crystal	symmetry	theory	bulk modulus [GPa]	experiment
jadarite (NaLiHSiB3O8)	-	revPBE	47	-
NaCaB5O6(OH)6·5H2O	P-1	revPBE+D3	36	-
rhombohedral LaAlO3	R-3c	r²SCANh	206	bulk modulus = 177 GPa (rhombohedral perovskite, XRD)
Ti2AlC MAX phase	P63/mmc	PBE+D3	149	bulk modulus = 144 GPa (polycrystal, ultrasonic speeds of sound)
AlB2-type TiB2	P6/mmm	vdW-DF-cx	259	bulk modulus = 250 GPa (single crystal, 300 K, rectangular parallelepiped resonance)
orthorhombic GdAlO3	-	DFT (LDA)	211	bulk modulus = 203 GPa
half-Heusler HfCoSb	F-43m	DFT (r2SCAN)	155	-
HoPO4	I41/amd	LAK, Reuss's bound, as under hydrostatic pressure	149	bulk modulus = 152 GPa (zircon, single crystal, 300 K, high-pressure single-crystal XRD)
CdI2-type CoBr2	-	DFT (r2SCAN)	20	bulk modulus = 24.9 GPa
scheelite-type BaWO4	I41/a	HSEsol	65	bulk modulus = 52 GPa (scheelite, 300 K, powder x-ray diffraction under pressure)
zircon-type LuPO4	I41/amd	HSE06, Reuss's bound, as under hydrostatic pressure	148	bulk modulus = 184 GPa (powder, high-pressure X-ray diffraction)
tetragonal TiBe12	-	DFT (PBEsol)	129	bulk modulus = 123 GPa